Calculated properties

Rh3Zr2Mg (No. 123) was studied in DFT (r2SCAN), where its formation energy equals -0.8 eV per atom. SrKPO4 (No. 62) was studied in r2SCAN shifted to the HSE06 gap, where its refractive index at long wavelengths equals 1.64, its electronic permittivity equals 2.68, its refractive index at 589 nm equals 1.65, its birefringence at long wavelengths equals 0.011, its birefringence at 589 nm equals 0.011 and its Abbe number equals 76. Within DFT (r2SCAN), VLa3SrO8 (No. 63) is found to have a hole mass (along a) of 1.0 m_e and a hole mass (along c) of 6.8 m_e. RbGeH2 (No. 5) was studied in r2SCAN+rVV10, where its formation energy equals -0.2 eV per atom. Within DFT (r2SCAN), Pu3UP4 (No. 221) is found to have an electrons per atom (filled shells, P 3p) of 3.5 and a band centre from the Fermi level (filled shells, P 3p) of -2.46 eV. Within DFT (r2SCAN), Ir2Zr3Si3 (No. 63) is found to have an interband ε2 (0.5 eV) of 38, an interband ε2 (0.75 eV) of 22, an interband ε2 (1 eV) of 18, an interband ε2 (1.25 eV) of 18, an interband ε2 (1.5 eV) of 20 and an interband ε2 (2 eV) of 18. Within r2SCAN shifted to the HSE06 gap, YPS (No. 62) is found to have a calculated onset above band gap of 0.05 eV, an onset of direct absorption at 10 per μm of 2.65 eV, a direct absorption at 589 nm of 6.3 per μm and an efficiency of an ideal solar cell 0.5 μm thick by direct absorption of 23.1 %. Experimentally, CuGd2RbSe4 (Cmcm) has a volume of 26.63 Å³/atom (diffraction). CuGd2RbSe4 (No. 63) was studied in r2SCAN+rVV10, where its volume equals 26 Å³ per atom. RhLa2Ge (No. 11) was studied in DFT (r2SCAN), where its calculated band gap equals 0.0 eV. BaEuMnS3 (Cmcm) was studied in r2SCAN+rVV10, where its electrons per atom (filled shells, Ba 5p) equals 6.0, its band centre from the Fermi level (filled shells, Ba 5p) equals -14.08 eV, its electrons per atom (filled shells, Eu 5d) equals 1.6, its electrons per atom (filled shells, Eu 4f) equals 6.8, its band centre from the Fermi level (filled shells, Eu 4f) equals -0.22 eV and its electrons per atom (filled shells, Mn 3d) equals 5.4. Within hybrid DFT (HSE06), Y2LaNa3Se6 (No. 12) is found to have a calculated least direct gap of 3.12 eV, a calculated band gap with spin-orbit coupling of 2.62 eV and a calculated least direct gap with spin-orbit coupling of 3.10 eV. Sr2Ru2As2N (C2/m) was studied in DFT (r2SCAN), where its colour CIELAB (L*) equals 73, its colour CIELAB (a*) equals -3, its colour CIELAB (b*) equals 4 and its colour CIELAB (C*) equals 5. ZnAg2Pd2 (No. 139) was studied in DFT (r2SCAN), where its shear modulus equals 44.3 GPa, its Young's modulus equals 120 GPa, its Poisson ratio equals 0.35, its density equals 10.6 g/cm³, its hydrostatic bulk modulus equals 134 GPa and its universal anisotropy index equals 1.4. Within DFT (r2SCAN), SrPt2SnSb (P21/m) is found to have a mean Bader basin volume (Sr) of 19.0 Å³, a mean Bader basin volume (Pt) of 26.1 Å³, a mean Bader basin volume (Sn) of 21.4 Å³ and a mean Bader basin volume (Sb) of 23.0 Å³. Within DFT (r2SCAN), CdRhDy4 (No. 216) is found to have a mean Bader basin volume (Dy) of 22.7 Å³, a mean Bader basin volume (Rh) of 31.2 Å³ and a mean Bader basin volume (Cd) of 31.9 Å³. Within r2SCAN+rVV10, Au3K2CsP2 (No. 166) is found to have a field gradient Vzz (Cs) of -7.74 ×10²¹ V/m², a field gradient's asymmetry (Cs) of 0.00, a quadrupole coupling size (Cs) of 0.642 MHz, a highest NQR line (Cs) of 0.137 MHz, a field gradient Vzz (K) of 0.23 ×10²¹ V/m² and a field gradient's asymmetry (K) of 0.00.